First-principles data

crystal	symmetry	case	functional	remark	largest single-site spin moment (m_max) [μB]	lab value
PdCrO2	R-3m	-	r2SCAN	not the ground state	2.861	ordered moment = 2.2 μB (delafossite, single crystal, for Cr, 2 K, single-crystal neutron diffraction)
Li2VO3	Cc	-	PBE	-	0.813	-
TaMo3S5Se3	P3m1	+3% (0001) biaxial strain	r2SCAN+rVV10	doubtful	0.454	-
K3Cr2O2F7	C2/c	-	r2SCAN	-	2.070	-
Ir3VO8	Cmmm	in the Nb3VO8 lattice	PBE	doubtful	0.559	-
MgMnF4	Cmmm	[010] axis strained by +3%, remaining dimensions unchanged	LDA (VWN)	-	4.413	-
Ca2TiMnO6	Fm-3m	-	PBEsol	not the ground state	2.282	-
Sr2GaMnO5F	Pmmm	strained +1.5% in shear between [100] and [001]	PBE	not the ground state	2.575	-